According to DFT-PBEsol, Nb$_{2}$MoGe$_{6}$ in C222 (remark: without LO-TO splitting) has a maximum zone-center phonon frequency (no LO-TO splitting) of 268 cm^-1.
At the MACE-MPA-0 (machine-learned potential) level, CaFeSn3 in I4mm (remark: without LO-TO splitting) shows a maximum zone-center phonon frequency (no LO-TO splitting) of 217 cm^-1.
At the SevenNet-l3i5+D3(BJ) (machine-learned potential) level, Sn3S5Se in P31m (remark: without LO-TO splitting) shows a maximum zone-center phonon frequency (no LO-TO splitting) of 323 cm^-1.
According to DFT-PBEsol, Mg4Au3Cu in R-3m (remark: without LO-TO splitting) has a maximum zone-center phonon frequency (no LO-TO splitting) of 277 cm^-1.
At the DFT-PBEsol level, CaRh$_{2}$Al$_{2}$ in P4/mbm (remark: without LO-TO splitting) shows a maximum zone-center phonon frequency (no LO-TO splitting) of 351 cm^-1.
According to MACE-MPA-0 (machine-learned potential), TaRuSi in P21/m (remark: without LO-TO splitting) has a maximum zone-center phonon frequency (no LO-TO splitting) of 403 cm^-1.
At the MACE-MPA-0 (machine-learned potential) level, NbNi2Al in P4/mmm (remark: without LO-TO splitting) shows a maximum zone-center phonon frequency (no LO-TO splitting) of 314 cm^-1.
At the EAM (force field) level, Co$_{2}$NiCu$_{2}$ in R-3m (remark: without LO-TO splitting) shows a maximum zone-center phonon frequency (no LO-TO splitting) of 300 cm^-1.
According to PET-MAD-S 1.6 (machine-learned potential), TiNbCAs in P-6m2 (remark: without LO-TO splitting) has a maximum zone-center phonon frequency (no LO-TO splitting) of 546 cm^-1.
According to DFT-PBEsol, Fe$_{2}$PtNi in I-4m2 (remark: without LO-TO splitting) has a maximum zone-center phonon frequency (no LO-TO splitting) of 245 cm^-1.
According to Stillinger-Weber (force field), Hg3ZnS4 in Cm (remark: without LO-TO splitting) has a maximum zone-center phonon frequency (no LO-TO splitting) of 422 cm^-1.
According to EAM (force field), Cu$_{8}$Al in I4/mmm (remark: without LO-TO splitting) has a maximum zone-center phonon frequency (no LO-TO splitting) of 284 cm^-1.
At the DFT-PBEsol level, Y$_{3}$Pt$_{2}$Ni in P2$_{1}$/m (remark: without LO-TO splitting) shows a maximum zone-center phonon frequency (no LO-TO splitting) of 182 cm^-1.
According to DFT-PBEsol, Fe2PtNi4 in Cm (remark: without LO-TO splitting) has a maximum zone-center phonon frequency (no LO-TO splitting) of 277 cm^-1.
At the PET-OMat-S (machine-learned potential) level, SnBiSe$_{3}$ in P2$_{1}$/m (remark: without LO-TO splitting) shows a maximum zone-center phonon frequency (no LO-TO splitting) of 188 cm^-1.
In experiments on SrZn2P2 (P-3m1), the highest zone-centre phonon is 313 cm⁻¹ (film, Raman). At the SevenNet-0 (machine-learned potential) level, SrZn2P2 in I4/mmm (remark: without LO-TO splitting) shows a maximum zone-center phonon frequency (no LO-TO splitting) of 294 cm^-1.
At the Stillinger-Weber (force field) level, Zn$_{6}$S$_{5}$Te in C2 (remark: without LO-TO splitting) shows a maximum zone-center phonon frequency (no LO-TO splitting) of 456 cm^-1.
According to DFT-r2SCAN, Pt$_{7}$Ni$_{4}$ in P-1 (remark: doubtful; without LO-TO splitting) has a maximum zone-center phonon frequency (no LO-TO splitting) of 208 cm^-1.
At the MACE-MPA-0 (machine-learned potential) level, RbKPt$_{2}$O$_{4}$ in Amm2 (remark: without LO-TO splitting) shows a maximum zone-center phonon frequency (no LO-TO splitting) of 501 cm^-1.
According to PET-MAD-S 1.6 (machine-learned potential), In$_{4}$AlP$_{2}$Sb$_{3}$ in C2 (remark: without LO-TO splitting) has a maximum zone-center phonon frequency (no LO-TO splitting) of 393 cm^-1.
According to DFT-PBEsol, Ti$_{5}$O$_{2}$ in C2/c (remark: without LO-TO splitting) has a maximum zone-center phonon frequency (no LO-TO splitting) of 544 cm^-1.
At the PET-OMat-S (machine-learned potential) level, BaIn$_{2}$Te$_{4}$ in P4/nbm (remark: without LO-TO splitting) shows a maximum zone-center phonon frequency (no LO-TO splitting) of 183 cm^-1.
At the PET-OMAD-S+D3(BJ) (machine-learned potential) level, Ga$_{2}$Al$_{2}$NP$_{3}$ in Cm (remark: without LO-TO splitting) shows a maximum zone-center phonon frequency (no LO-TO splitting) of 583 cm^-1.
At the DFT (LDA) level, Pd$_{2}$Au$_{3}$In$_{8}$ in Cmmm (remark: without LO-TO splitting) shows a maximum zone-center phonon frequency (no LO-TO splitting) of 190 cm^-1.
According to PET-OMat-S (machine-learned potential), Ag5Cu3 in R3m (remark: without LO-TO splitting) has a maximum zone-center phonon frequency (no LO-TO splitting) of 223 cm^-1.
According to MACE-MPA-0 (machine-learned potential), BaIrSbO$_{6}$ in P312 (remark: without LO-TO splitting) has a maximum zone-center phonon frequency (no LO-TO splitting) of 608 cm^-1.
At the DFT-PBEsol level, VRh$_{2}$Ga in I4/mmm (remark: without LO-TO splitting) shows a maximum zone-center phonon frequency (no LO-TO splitting) of 235 cm^-1.
At the PET-OMAD-S (machine-learned potential) level, HfNbIn in I4mm (remark: without LO-TO splitting) shows a maximum zone-center phonon frequency (no LO-TO splitting) of 180 cm^-1.
According to DFT-PBEsol, PdCo$_{3}$SiGe$_{3}$ in Cm (remark: without LO-TO splitting) has a maximum zone-center phonon frequency (no LO-TO splitting) of 458 cm^-1.
At the PET-MAD-S 1.6 (machine-learned potential) level, Zr$_{3}$Se$_{2}$ in I4/mmm (remark: without LO-TO splitting) shows a maximum zone-center phonon frequency (no LO-TO splitting) of 215 cm^-1.
At the DFT-PBEsol level, Hf$_{4}$GeC$_{2}$Bi in P-6m2 (remark: without LO-TO splitting) shows a maximum zone-center phonon frequency (no LO-TO splitting) of 594 cm^-1.
According to PET-OMat-S (machine-learned potential), MnFeGa in I4mm (remark: without LO-TO splitting) has a maximum zone-center phonon frequency (no LO-TO splitting) of 311 cm^-1.